Computed values

[r2SCAN+D4] NaB15 (Imma): formation energy = -0.1 eV/atom
[PET-OMATPES (a learned potential that was trained on r2SCAN), at its own relaxed structure and not DFT's] B3 aluminum phosphide: atomic volume = 20 Å³ per atom
[PBE+D3] Ni2Mo3O8 (#186) (remark: D3 may have made this false): atomic volume = 11 Å³ per atom
[rev-vdW-DF2] C-type yttrium oxide: B0 = 144 GPa; vs experiment: bulk modulus 146 GPa (powder, equation of state)
[vdW-DF2] Re2C (#194): C33 = 799 GPa, C44 = 202 GPa, C66 = 215 GPa
[r2SCAN with independent particles and HSE06's gap, where absorption reaches 1 per μm] cubic perovskite potassium zinc fluoride, on the r2SCAN structure (remark: by direct transitions alone, 1.71 eV above the indirect gap): theoretical optical band gap = 8.07 eV
[PBE0] cubic SrF2 (Fm-3m): B0 = 70 GPa; vs experiment: bulk modulus 70.09 GPa (fluorite, 298 K, isothermal, ultrasonic pulse)
[MS2] chromium(II) fluoride (CrF2) (#14): a = 3.664 Å, b = 4.626 Å, lattice constant c = 5.483 Å, interaxial angle β = 121.31 degrees; vs experiment: a = 3.505 Å (diffraction cell quoted from ICSD 31827, on the paper's own axes)
[PBE0] perovskite YTiO3 (Pnma) (remark: the highest of several in any direction): ωLO(q → 0) = 697 1/cm
[B3LYP] rock-salt cerium monosulfide (remark: in its own antiferromagnetic order): magnetization M = 0.0 μB per atom
[DFT-PBE] cubic gallium phosphide: a = 5.506 Å; vs experiment: a = 5.45 Å (zincblende, table headed low temperature)
[DFT-PBEsol] thenardite (sodium sulfate) (remark: of the electrons alone, at long wavelengths): refractive index n = 1.51, optical anisotropy Δn = 0.0160; vs experiment: refractive index 1.464 (at 589 nm, single value), size of the birefringence 0.013 (thenardite)